Calculated properties

Task: estimate the PBE0 result for CsNbB2O6 [Pmn21, No. 31].
Answer: volume 15 Å³/atom
In experiments on CsNbB2O6 (Pmn21), the volume is 14.58 Å³/atom (diffraction).

Q: What does revPBE give for helvine (Be3Mn4Si3O12S)?
A: The theoretical band gap Eg is 2.8 eV.

Q: What does PBE+D3 give for KIO4 [I41/a]?
A: The theoretical lowest direct bandgap is 2.40 eV.

Task: estimate the rVV10 result for CdCl2-type CoCl2.
Answer: m_spin(Co) 2.50 Bohr magnetons
Experiment gives CoCl2 (R-3m) an ordered moment of 3.1 μB (rhombohedral, for Co, neutron diffraction).

Q: What does LAK give for rutile CrO2 [P42/mnm]?
A: The unit-cell parameter a is 4.441 angstrom and the c-axis lattice parameter is 2.948 angstrom.
Experiment gives it a = 4.422, c = 2.918 Å (tetragonal).

Q: What does PBE give for rutile SnO2 [P42/mnm] (remark: the highest polar mode's)?
A: The TO(Γ) frequency is 548 cm-1.

Q: What does optB88-vdW give for cubic Laves phase ScNi2?
A: The formation energy is -0.6 eV per atom.
Experiment gives ScNi2 (Fd-3m) a formation enthalpy of -129 kJ/mol (give or take 0.024, by direct synthesis calorimetry).

Task: estimate the r2SCAN+D3 result for antifluorite Na2Se.
Answer: volume 25 Å³/atom
When it is measured, the volume is 26.31 Å³/atom (diffraction).

Task: estimate the revPBE+D3 result for orthorhombic perovskite SmScO3.
Answer: volume 13 Å³/atom
Measurements on it find a volume of 12.70 Å³/atom (diffraction).

Task: estimate the revPBE result for zinc-blende GaAs [F-43m, No. 216].
Answer: vL 4.70 km/s, transverse sound velocity vt 2.82 km/s and Debye temp. 319 K
In the lab, it shows a longitudinal speed of sound of 5.15 km/s (acoustic velocity for backward Brillouin scattering), a transverse speed of sound of 3.35 km/s (300 K) and a Debye temperature of 360 K (zinc blende, calorimetric).

Task: estimate the revPBE result for cubic BaZrO3 [Pm-3m, No. 221].
Answer: polycrystalline shear modulus G 88.2 GPa, E_iso 219 GPa, ν_iso 0.242, elastic modulus C11 273 GPa, elastic modulus C12 75.9 GPa and elastic modulus C13 75.9 GPa
In experiments on it, the shear modulus is 103 GPa (cubic perovskite), the Young's modulus is 243 GPa and the Poisson's ratio is 0.237 (polycrystal, 96% dense, 298 K).

Q: What does optB88-vdW give for sperrylite (PtAs2)?
A: The elastic modulus C33 is 286 GPa, the elastic modulus C44 is 66.4 GPa and the elastic modulus C66 is 66.4 GPa.

Task: estimate the r2SCAN+rVV10 result for chalcopyrite ZnGeAs2.
Answer: unit-cell parameter a 5.651 angstrom and c-axis lattice parameter 11.155 angstrom
Measurements on it find a = 5.672, c = 11.153 Å (chalcopyrite, 298 K).

Task: estimate the HSE06+D3 result for Co2FeSi [Fm-3m].
Answer: unit-cell parameter a 5.548 angstrom
In the lab, Co2FeSi (Fm-3m) shows a = 5.658 Å.

Q: What does r²SCAN give for rock-salt EuSe [Fm-3m]?
A: The m_spin(Eu) is 6.79 Bohr magnetons.
Experiment gives it an ordered moment of 6.96 μB (NaCl type, for Eu, extrapolated to 0 K).

Q: What does vdW-DF2 give for Ba4Cu3Ge20 [Pm-3n]?
A: The volume is 26 Å³/atom.
Experimentally, Ba4Cu3Ge20 (Pm-3n) has a volume of 22.53 Å³/atom (diffraction).